DFT results

[PBE] body-centered cubic potassium metal (remark: doubtful): unit cell dimension a = 5.237 Å, ⟨dNN⟩ = 4.536 Å [observed: a = 5.33 Å (bcc)]
[PBEsol] InGaN2 (P3m1), at 6 GPa: unit cell dimension a = 3.308 Å, lattice constant c = 5.438 Å, ρ = 6.849 g/cm3, ⟨dNN⟩ = 1.970 Å
[PBE+D3(BJ)] magnesium diiodide (MgI2) (R-3m), -0.8% biaxial strain in the (0001) plane: unit cell dimension a = 4.091 Å, lattice constant c = 20.64 Å, ρ = 4.632 g/cm3, ⟨dNN⟩ = 2.903 Å, shortest bond length from I to its first coordination sphere = 2.903 Å, longest I–neighbour distance in the first coordination sphere = 2.903 Å [observed: unstrained MgI2 (P-3m1): density = 4.43 g/cm³ (observed density)]
[PBE] CaAl2HfO6 (P4/mmm), at 6 GPa: unit cell dimension a = 3.633 Å, lattice constant c = 7.315 Å, ρ = 6.337 g/cm3, ⟨dNN⟩ = 1.962 Å, average distance from the Ca site to its 12 nearest neighbors = 2.679 Å
[PBE+U] Zn2Mn3SbO8 (P63mc): unit cell dimension a = 6.116 Å, lattice constant c = 10.30 Å
[PBEsol] nickel trialuminide (NiAl3) (R-3m), -1.5% biaxial strain in the (0001) plane: unit cell dimension a = 2.774 Å, lattice constant c = 25.07 Å, ρ = 4.163 g/cm3, ⟨dNN⟩ = 2.527 Å, shortest bond length from Al to its first coordination sphere = 2.444 Å, longest Al–neighbour distance in the first coordination sphere = 2.829 Å [observed: unstrained NiAl3 (Pnma): density = 3.957 g/cm³ (X-ray)]
[PBE] B2 ScCu (Pm-3m): unit cell dimension a = 3.259 Å, ρ = 5.203 g/cm3, ⟨dNN⟩ = 2.823 Å [observed: a = 3.257 Å (experimental lattice constant quoted from earlier work)]
[PBE] AuCu5Sn6 (C2/m): unit cell dimension a = 12.65 Å, cell parameter along the b axis = 4.217 Å, lattice constant c = 9.038 Å, ρ = 8.451 g/cm3, ⟨dNN⟩ = 2.634 Å, angle between the a and c axes of the conventional cell = 90.40 deg
[r2SCAN] Sc2InAlO6 (P-6m2): unit cell dimension a = 3.387 Å, lattice constant c = 11.77 Å, ρ = 4.654 g/cm3, ⟨dNN⟩ = 1.998 Å
[PBEsol] HgTe (F-43m): unit cell dimension a = 6.518 Å, ρ = 7.872 g/cm3, ⟨dNN⟩ = 2.822 Å, shortest bond length from Hg to its first coordination sphere = 2.822 Å, longest Hg–neighbour distance in the first coordination sphere = 2.822 Å [observed: a = 6.43 Å (zincblende, 298 K), density = 8.08 g/cm³ (single crystal, 298 K)]
[PBEsol] ordered PdNiGe0.5Si1.5 (Pm): unit cell dimension a = 5.404 Å, cell parameter along the b axis = 3.427 Å, lattice constant c = 5.885 Å, ρ = 7.421 g/cm3, ⟨dNN⟩ = 2.351 Å, angle between the a and c axes of the conventional cell = 90.02 deg
[PBEsol] PbHgSSe (R3m): unit cell dimension a = 4.120 Å, lattice constant c = 19.74 Å, ρ = 8.909 g/cm3, ⟨dNN⟩ = 2.837 Å
[PBE] WS2, sheet, +3% uniaxial strain along a shortest lattice vector: unit cell dimension a = 3.296 Å, cell parameter along the b axis = 5.700 Å, ⟨dNN⟩ = 2.437 Å, out-of-plane distance between the outermost atoms = 3.457 Å, shortest bond length from W to its first coordination sphere = 2.413 Å, longest W–neighbour distance in the first coordination sphere = 2.798 Å
[PBE] Heusler TaRu2Al (Fm-3m): unit cell dimension a = 6.183 Å, ρ = 11.52 g/cm3, ⟨dNN⟩ = 2.677 Å [observed: a = 6.13 Å (powder X-ray diffraction)]
[PBEsol] CdZnO2 (Pmc21): unit cell dimension a = 3.380 Å, cell parameter along the b axis = 5.990 Å, lattice constant c = 5.491 Å, ρ = 6.267 g/cm3, ⟨dNN⟩ = 2.025 Å
[PBEsol] 4H-zinc(II) selenide (P63mc), +2.4% biaxial strain in the (0001) plane: unit cell dimension a = 4.079 Å, lattice constant c = 12.86 Å, ρ = 5.175 g/cm3, ⟨dNN⟩ = 2.449 Å, shortest bond length from Se to its first coordination sphere = 2.446 Å, longest Se–neighbour distance in the first coordination sphere = 2.477 Å [observed: unstrained ZnSe (stilleite, cubic, F-43m): density = 5.263 g/cm³ (298 K, X-ray cell volume)]
[PBE] Hf2TiSiO8 (Cmm2), -2% biaxial strain in the (100) plane: unit cell dimension a = 6.600 Å, cell parameter along the b axis = 6.483 Å, lattice constant c = 5.985 Å, ρ = 7.274 g/cm3, ⟨dNN⟩ = 1.882 Å, shortest bond length from Si to its first coordination sphere = 1.804 Å
[PBEsol] CdCoO2 (R-3m), +3.6% biaxial strain in the (0001) plane: unit cell dimension a = 3.175 Å, lattice constant c = 15.35 Å, ρ = 7.556 g/cm3, ⟨dNN⟩ = 2.192 Å, shortest bond length from O to its first coordination sphere = 2.144 Å, longest O–neighbour distance in the first coordination sphere = 2.335 Å
[PBE] K2Hg3Ge2S8 (C2): unit cell dimension a = 9.855 Å, cell parameter along the b axis = 8.664 Å, lattice constant c = 9.868 Å, ρ = 4.279 g/cm3, ⟨dNN⟩ = 2.413 Å, angle between the a and c axes of the conventional cell = 94.77 deg [observed: a = 9.595, b = 8.361, c = 9.664 Å (single crystal, 293 K, single-crystal X-ray diffraction, on the paper's own axes); K2Hg3Ge2S8 (orthorhombic, Aea2): density = 4.674 g/cm³ (calculated from X-ray cell)]
[PBE+D3(BJ)] HfZrCl8 (P-1), -2.4% biaxial strain in the (100) plane: unit cell dimension a = 6.457 Å, cell parameter along the b axis = 7.219 Å, lattice constant c = 11.68 Å, ρ = 3.420 g/cm3, ⟨dNN⟩ = 2.385 Å, shortest bond length from Cl to its first coordination sphere = 2.308 Å
[PBE+U] CoNiO3 (R-3): unit cell dimension a = 4.913 Å, lattice constant c = 13.56 Å
[LDA] Hf5Nb3 (Pm), at 5 GPa: unit cell dimension a = 5.357 Å, cell parameter along the b axis = 2.871 Å, lattice constant c = 9.765 Å, ρ = 12.95 g/cm3, ⟨dNN⟩ = 2.761 Å, shortest bond length from Hf to its first coordination sphere = 2.724 Å
[PBE] Er3Co6Si2 (Im-3m): unit cell dimension a = 8.671 Å
[PBE] ordered W0.5Mo0.5N (P-6m2), +1% biaxial strain in the (0001) plane: unit cell dimension a = 2.901 Å, lattice constant c = 5.732 Å, ρ = 12.23 g/cm3, ⟨dNN⟩ = 2.189 Å, shortest bond length from W to its first coordination sphere = 2.173 Å, longest W–neighbour distance in the first coordination sphere = 2.173 Å
[PBE] PrCrSb3 (Pbcm): unit cell dimension a = 13.21 Å, cell parameter along the b axis = 6.249 Å, lattice constant c = 6.156 Å
[PBE] Mg6LaCu (Amm2), at 1.5 GPa: unit cell dimension a = 4.810 Å, cell parameter along the b axis = 6.171 Å, lattice constant c = 12.40 Å, ρ = 3.142 g/cm3, ⟨dNN⟩ = 2.951 Å
[r2SCAN] ordered Ga0.5In0.5As0.25Sb0.75 (Pm), -2% biaxial strain in the (100) plane: unit cell dimension a = 7.694 Å, cell parameter along the b axis = 4.321 Å, lattice constant c = 7.494 Å, ρ = 5.698 g/cm3, ⟨dNN⟩ = 2.585 Å, shortest bond length from In to its first coordination sphere = 2.632 Å
[PBE+U] Gd2Fe21B6 (Fm-3m): unit cell dimension a = 10.87 Å
[PBE] Zn3InAlO6 (R3m): unit cell dimension a = 3.295 Å, lattice constant c = 41.89 Å, ρ = 5.489 g/cm3, ⟨dNN⟩ = 1.977 Å, shortest bond length from In to its first coordination sphere = 2.205 Å, longest In–neighbour distance in the first coordination sphere = 2.207 Å
[PBEsol] ordered Ba0.5Ca0.5TiO3 (P4/mmm), +1.5% biaxial strain in the (001) plane: unit cell dimension a = 3.967 Å, lattice constant c = 7.732 Å, ρ = 5.038 g/cm3, ⟨dNN⟩ = 2.106 Å, shortest bond length from Ti to its first coordination sphere = 1.878 Å, longest Ti–neighbour distance in the first coordination sphere = 1.988 Å
[PBE] PtNi6 (R-3m), spins ferromagnetic: unit cell dimension a = 2.584 Å, lattice constant c = 42.99 Å, ρ = 10.97 g/cm3, ⟨dNN⟩ = 2.489 Å
[PBEsol] AgBiSeTe (R3m): unit cell dimension a = 4.807 Å, lattice constant c = 19.05 Å, ρ = 6.840 g/cm3, ⟨dNN⟩ = 2.767 Å, shortest bond length from Te to its first coordination sphere = 2.797 Å, longest Te–neighbour distance in the first coordination sphere = 2.837 Å